{"compound": "orthorhombic Ca2AgIn", "space_group": "Amm2", "method": "PBEsol", "electronic DOS in a window of about ±0.2 eV centered on the Fermi energy [states/eV per atom]": 0.797, "Fermi velocity averaged over the Fermi surface [10⁵ m/s]": 3.899}
{"compound": "W8CoPdSi2", "space_group": "P422", "method": "SevenNet-0 (machine-learned potential)", "remark": "without LO-TO splitting", "highest phonon wavenumber at q = 0 (without LO–TO splitting) [cm^-1]": 472}
{"compound": "orthorhombic ordered PbZr0.5Ti0.5O3", "space_group": "Pmm2", "system": "(010)-plane biaxial strain: +1.5%", "method": "PBE", "atomic volume [Å³/atom]": 14.6}
{"compound": "monoclinic ordered Zn0.5Cd0.5O", "space_group": "Cm", "system": "+2% biaxial strain in (010), no Poisson relaxation", "method": "PBE", "average in-plane normal stress (+ tensile, − compressive) [GPa]": 4.445}
{"compound": "orthorhombic NaH2AlCO5", "space_group": "Imma", "system": "uniaxial strain ∥ [001]: +2%, transverse dimensions constant", "method": "PBEsol", "CBM effective mass [m_0]": 0.56}
{"compound": "monoclinic Sn2Si4C5Ge", "space_group": "Pm", "system": "uniaxial [100] strain of -2.4%", "method": "LDA", "electronic DOS in a window of about ±0.4 eV centered on the Fermi energy [states/eV per atom]": 0.097}
{"compound": "orthorhombic GeSc2Te4", "space_group": "Cccm", "method": "RPBE", "remark": "doubtful: it includes the strain energy of another functional's geometry", "energy relative to the I-4m2 ordering [meV/atom]": 10.19}
{"compound": "hexagonal RbAu4Al6", "space_group": "P-6m2", "method": "PET-OMat-S (machine-learned potential)", "lowest zone-center optical phonon frequency (negative if imaginary) [cm^-1]": 48.68}
{"compound": "rhombohedral ordered CdHf0.5Ti0.5O3", "space_group": "R3", "system": "(0001)-plane biaxial strain: +1%", "method": "PBEsol", "atomic volume [Å³/atom]": 12.0}
{"compound": "MnCoAlSi", "space_group": "F-43m", "system": "+1.5% uniaxial strain along [111]", "method": "PBE", "lowest zone-center optical phonon frequency (negative if imaginary) [cm^-1]": 222.5}
{"compound": "orthorhombic PdNi3GeSi", "space_group": "Pmma", "system": "under 6 GPa", "method": "PBE", "calculated E_g [eV]": 0.00}
{"compound": "tetragonal CLLC", "space_group": "P4/mmm", "system": "ordering with P4/mmm symmetry, 33% of pairs unlike", "method": "PBE+D3(BJ)", "remark": "doubtful: it includes the strain energy of another functional's geometry", "energy relative to the Fm-3m ordering [meV/atom]": 80.53}
{"compound": "Sn2Ge3Si3", "space_group": "P3m1", "method": "RPBE", "atomic volume [Å³/atom]": 26.4}
{"compound": "KTaO3", "space_group": "Pm-3m", "system": "+1% biaxial strain in the (001) plane", "method": "GW (G0W0 from PBE)", "calculated direct band gap [eV]": 3.781, "lab value": "unstrained KTaO3 (Pm-3m): smallest direct gap 4.15 eV (295 K, spectroscopic ellipsometry)"}
{"compound": "PtSSe", "system": "sheet, -3% in-plane biaxial strain", "method": "LDA", "ionization energy [eV]": 5.95}
{"compound": "tetragonal iron selenide", "space_group": "P4/nmm", "system": "uniaxial [110] strain of -1.5%", "method": "rev-vdW-DF2", "remark": "doubtful", "a-axis lattice constant [Å]": 3.615, "c [Å]": 5.511, "density [g/cm^3]": 6.216, "mean nearest-neighbour distance [Å]": 2.299, "shortest Se–neighbor distance in the first coordination shell [Å]": 2.299, "maximum first-shell bond length around selenium [Å]": 2.299, "lab value": "unstrained FeSe (B10, P4/nmm): a = 3.775, c = 5.527 Å; unstrained FeSe (P4/nmm): density 6.7 g/cm³ (300 K)"}
{"compound": "AuScH4", "space_group": "Cmmm", "method": "PBE+D3(BJ)", "formation enthalpy [eV/atom]": -0.07}
{"compound": "B2 SiRu", "system": "(001)-plane biaxial strain: -0.8%", "method": "PET-OMat-S (machine-learned potential)", "remark": "without LO-TO splitting", "highest phonon wavenumber at q = 0 (without LO–TO splitting) [cm^-1]": 243}
{"compound": "Cs2HgTe2", "space_group": "Pbam", "method": "PBEsol", "formation enthalpy [eV/atom]": -0.75}
{"compound": "Cs2AgYBr6", "space_group": "Fm-3m", "method": "PBEsol", "density [g/cm^3]": 4.581, "mean nearest-neighbour distance [Å]": 2.994, "a-axis lattice constant [Å]": 11.10, "average of the 6 shortest interatomic distances from the Ag site [Å]": 2.789}
{"compound": "orthorhombic SnPbSeTe", "space_group": "Pmn21", "method": "rev-vdW-DF2", "density [g/cm^3]": 7.143, "mean nearest-neighbour distance [Å]": 2.922, "a-axis lattice constant [Å]": 4.429, "unit-cell parameter b [Å]": 12.12, "c [Å]": 4.612, "average of the 3 shortest interatomic distances from the Pb site [Å]": 3.101}
{"compound": "orthorhombic ordered Si0.5Sn0.5", "space_group": "Amm2", "method": "MACE-MPA-0 (machine-learned potential)", "atomic volume [Å³/atom]": 27.5}
{"compound": "tetragonal copper(I) telluride", "space_group": "I41/amd", "method": "RPBE", "atomic volume [Å³/atom]": 22.0}
{"compound": "hexagonal BeLa2Sb2S", "space_group": "P-6m2", "method": "PET-OMat-S (machine-learned potential)", "formation enthalpy [eV/atom]": -0.66}
{"compound": "trigonal ScBN2", "space_group": "P3m1", "method": "r²SCAN", "calculated E_g [eV]": 2.44}
{"compound": "α-titanium", "method": "PBE", "density [g/cm^3]": 4.583, "mean nearest-neighbour distance [Å]": 2.876, "a-axis lattice constant [Å]": 2.936, "c [Å]": 4.647, "average of the 12 shortest interatomic distances from the Ti site [Å]": 2.906, "lab value": "density 4.51 g/cm³ (hex), a = 2.951, c = 4.679 Å"}
{"compound": "orthorhombic TaNbO5", "space_group": "Pmn21", "system": "(001)-plane biaxial strain: +1.6%", "method": "PBE", "calculated direct band gap [eV]": 2.977}
{"compound": "HfZrN2", "space_group": "P4/mmm", "method": "LDA", "remark": "doubtful: it includes the strain energy of another functional's geometry", "formation enthalpy [eV/atom]": -2.18}
{"compound": "monoclinic ordered Cd0.5Hg0.5S0.25Te0.75", "space_group": "Pm", "system": "(100)-plane biaxial strain: -1.2%", "method": "Stillinger-Weber (force field)", "strain energy [meV/atom]": 1.619, "average in-plane normal stress (+ tensile, − compressive) [GPa]": -0.715}
{"compound": "rhombohedral ordered AgBr0.5I0.5", "space_group": "R3m", "method": "GFN1-xTB (tight binding)", "remark": "without LO-TO splitting", "highest phonon wavenumber at q = 0 (without LO–TO splitting) [cm^-1]": 150}
{"compound": "SnSi2C3", "space_group": "I-4m2", "system": "+1.2% biaxial strain in the (001) plane", "method": "SCAN", "atomic volume [Å³/atom]": 12.2}
{"compound": "ZrHfO4", "space_group": "P-4m2", "method": "rev-vdW-DF2", "lowest zone-center optical phonon frequency (negative if imaginary) [cm^-1]": 104.4}